First-principles data

[DFT (r2SCAN)] Y2Bi2O7 (P21): atomic volume = 14.6 Å^3/atom
[DFT (r2SCAN)] Fr2HgF4 (#139): atomic volume = 23.2 Å^3/atom
[r2SCAN+rVV10] Li2YCl5 (Cmcm): atomic volume = 24.8 Å^3/atom
[r2SCAN+rVV10] Li(N2H4)(BH4) (#9): atomic volume = 7.7 Å^3/atom [expt.: volume = 8.55 Å³/atom (298 K, diffraction)]
[DFT (r2SCAN)] K2Li2NpO4 (#12): atomic volume = 14.3 Å^3/atom
[DFT (r2SCAN)] CaCuZn6 (#123): atomic volume = 17.3 Å^3/atom
[r2SCAN+rVV10] KLi2Np3S8 (#160): atomic volume = 24.8 Å^3/atom
[DFT (r2SCAN)] Ca3YS4 (Cmmm): atomic volume = 22.4 Å^3/atom
[r2SCAN+rVV10] Pb2AcUS6 (#146): atomic volume = 28.7 Å^3/atom
[r2SCAN+rVV10] AcBiOSe2 (#129): atomic volume = 26.0 Å^3/atom
[DFT (r2SCAN)] TaRuPtCu (#216): atomic volume = 14.6 Å^3/atom
[DFT (r2SCAN)] Zr3Ti3GaSb2 (P-62m): atomic volume = 19.9 Å^3/atom
[r2SCAN+rVV10] PtAuSe4 (#12): atomic volume = 20.6 Å^3/atom
[r2SCAN+U] CaMn2(P2O7)2 (#1): atomic volume = 12.1 Å^3/atom
[r2SCAN+rVV10] Ag5RhBr12 (#12): atomic volume = 26.3 Å^3/atom
[r2SCAN+rVV10] AuSnTe (#156): atomic volume = 25.2 Å^3/atom